Calculated properties

r²SCAN predicts that Rb₂MnFeS₄ (space group #5) has an average volume per atom of 27.5 Å³/atom.
r²SCAN predicts that NbBeB (space group #187) has an average volume per atom of 10.1 Å³/atom.
r²SCAN predicts that ScNiGa₂ (space group #63) has an average volume per atom of 15.3 Å³/atom. Experiment gives it a volume of 15.59 Å³/atom (diffraction).
GGA-PBE gives Nb₂FeC (space group #194) an average volume per atom of 13.6 Å³/atom.
r²SCAN predicts that V₃CrAl₂C₂ (space group #156) (no spin) has an average volume per atom of 11.6 Å³/atom.
r²SCAN predicts that Ra2AcSbO6 (space group R-3) has an average volume per atom of 17.3 Å³/atom.
GGA-PBE predicts that Zr₂WFe₃ (space group #194) has an average volume per atom of 15.3 Å³/atom.
r²SCAN predicts that SrAu3Ga2 (space group P6/mmm) has an average volume per atom of 20.7 Å³/atom.
r²SCAN predicts that KNbSe₂ (space group #194) (no spin) has an average volume per atom of 22.9 Å³/atom. Measurements on KNbSe2 (P63/mmc) find a volume of 22.34 Å³/atom (diffraction).
r2SCAN+U+rVV10 gives AgMnRuBr6 (space group P312) an average volume per atom of 26.7 Å³/atom.
GGA-PBE predicts that elpasolite K2LiAlF6 (space group Fm-3m) has an average volume per atom of 12.7 Å³/atom. In the lab, K2LiAlF6 (Fm-3m) shows a volume of 12.06 Å³/atom (diffraction).
GGA-PBE predicts that CuAuF₇ (space group #74) has an average volume per atom of 16.3 Å³/atom.
r2SCAN+U gives CoAs2O4 (space group P21) an average volume per atom of 14.8 Å³/atom.
r2SCAN+rVV10 predicts that K₂MgHfSe₄ (space group #13) has an average volume per atom of 25.6 Å³/atom.
r²SCAN predicts that LaFeGe₃ (space group #107) has an average volume per atom of 19.2 Å³/atom. In the lab, it shows a volume of 19.01 Å³/atom (295 K, diffraction).
GGA-PBE gives Nb₄CoP (space group #124) an average volume per atom of 15.7 Å³/atom. When it is measured, the volume is 15.58 Å³/atom (diffraction).